{"formula": "Sr2CuZnO4", "sg": "P4/mmm", "case": "+2% (001) biaxial strain, out-of-plane dimension fixed", "xc": "r²SCAN", "lowest optical phonon at the zone centre (negative if imaginary) [cm⁻¹]": 16.86}
{"formula": "CuCrO2", "sg": "Cmcm", "case": "at 3 GPa", "xc": "LDA", "largest spin moment on one atom [μB]": 2.797, "experimental value": "CuCrO2 (R-3m) at ambient pressure: ordered moment = 2.8 μB (single crystal, for Cr, 5 K, neutron diffraction)"}
{"formula": "NbRuB", "sg": "P-62m", "xc": "MACE-MPA-0 (machine-learned potential)", "shear modulus (Hill average) [GPa]": 116.7, "Young's modulus (Hill average) [GPa]": 307.2, "elastic constant C11 [GPa]": 439.9, "elastic constant C12 [GPa]": 189.7, "elastic constant C13 [GPa]": 231.3, "elastic constant C33 [GPa]": 336.9}
{"formula": "Mn4Fe3Ni", "sg": "Fmm2", "xc": "MEAM (force field)", "shear modulus (Hill average) [GPa]": 43.90, "Young's modulus (Hill average) [GPa]": 120.1, "highest zone-centre vibration of the computed cell [cm⁻¹]": 247.1, "energy of mixing from MnFe and MnNi in the Pmmn structure [meV/atom]": -13.71, "Poisson's ratio (Hill average)": 0.368, "longitudinal speed of sound in a polycrystal [km/s]": 5.221}
{"formula": "SrAg2Al", "sg": "R-3m", "xc": "LDA", "volume [Å³ per atom]": 23.1}
{"formula": "V3Mn2Fe", "sg": "P4/mmm", "xc": "MACE-MPA-0 (machine-learned potential)", "bulk modulus [GPa]": 227}
{"formula": "PbCd5Te2S4", "sg": "P1", "xc": "PBEsol", "mean electron mass [electron masses]": 0.23}
{"formula": "SnGeO2", "sg": "P4/nmm", "case": "+1% uniaxial strain along [100]", "xc": "r²SCAN+rVV10", "lattice constant c [Å]": 9.097, "density [g/cm³]": 6.026, "mean distance to the nearest neighbour [Å]": 2.129, "shortest distance from Sn to its first shell of neighbours [Å]": 2.184, "longest distance from Sn to its first shell of neighbours [Å]": 2.194, "mean transverse strain [%]": -0.463}
{"formula": "ordered MgS0.25Se0.5Te0.25", "sg": "R3m", "xc": "PBEsol+D3(BJ)", "volume [Å³ per atom]": 26.6}
{"formula": "ordered Mg0.5Zn0.5Se", "sg": "Pmc21", "xc": "LDA", "calculated smallest direct gap [eV]": 1.831}
{"formula": "CaY2InN", "sg": "P4/mmm", "xc": "SevenNet-0 (machine-learned potential)", "bulk modulus [GPa]": 66}
{"formula": "ordered Mg0.75Zn0.25O", "sg": "I-42m", "xc": "HSE06+BSE", "binding energy of the lowest direct exciton [eV]": 0.529, "energy of the lowest bright exciton [eV]": 3.958, "refractive index at 589 nm with excitons": 1.831}
{"formula": "Gd3GaC", "sg": "Pm-3m", "xc": "r²SCAN", "lowest optical phonon at the zone centre (negative if imaginary) [cm⁻¹]": 53.81}
{"formula": "AgPN2", "sg": "I-42d", "xc": "BLYP", "volume [Å³ per atom]": 11.9}
{"formula": "LiLu2RuO6", "sg": "P21/c", "case": "-2.4% strain along [010], no Poisson relaxation", "xc": "HSE06", "mean distance to the nearest neighbour [Å]": 1.987, "shortest distance from Lu to its first shell of neighbours [Å]": 2.174, "longest distance from Lu to its first shell of neighbours [Å]": 2.802}
{"formula": "zinc-blende AlAs", "sg": "F-43m", "case": "+1% biaxial strain in the (111) plane", "xc": "r²SCAN", "energy relative to the unstrained cell [meV/atom]": 2.420, "mean in-plane stress, positive in tension [GPa]": 1.669}
{"formula": "FrRbK2OBr2", "sg": "I4mm", "xc": "SCAN+rVV10", "remark": "doubtful", "hole mass (harmonic mean over directions) [m_e]": 1.735}
{"formula": "In2AlAs2P", "sg": "Cm", "xc": "PET-OMat-S (machine-learned potential)", "lowest optical phonon at the zone centre (negative if imaginary) [cm⁻¹]": 59.53, "mean lattice thermal conductivity at 300 K [W/(m K)]": 16.89, "mean lattice thermal conductivity at 300 K with a single isotope of each element [W/(m K)]": 16.91}
{"formula": "Rb2ZnGeS4", "sg": "I-42m", "xc": "LDA", "volume [Å³ per atom]": 23.2}
{"formula": "LaAg3Al2", "sg": "P6/mmm", "xc": "r²SCAN", "lattice constant a [Å]": 5.742, "lattice constant c [Å]": 4.252, "density [g/cm³]": 7.065, "mean distance to the nearest neighbour [Å]": 2.799, "experimental value": "a = 5.565, c = 4.521 Å (diffraction)"}
{"formula": "cubic perovskite CsYbCl3", "xc": "BLYP+D3(BJ)", "remark": "without LO-TO splitting", "top optical phonon [cm⁻¹]": 241}
{"formula": "CaCdBr2", "sg": "R-3m", "xc": "PBEsol", "remark": "doubtful: two programs disagree under PBEsol", "volume [Å³ per atom]": 39.3}
{"formula": "Ca3W2N6", "sg": "I4/mmm", "xc": "HSE06", "density of states within about 0.4 eV of the Fermi level [states/eV per atom]": 0.056}
{"formula": "Ir2Co4AlGa5", "sg": "I4/mmm", "xc": "LDA", "density of states within about 0.4 eV of the Fermi level [states/eV per atom]": 0.505, "spin polarisation near the Fermi level [%]": 2.89, "largest spin moment on one atom [μB]": 0.108}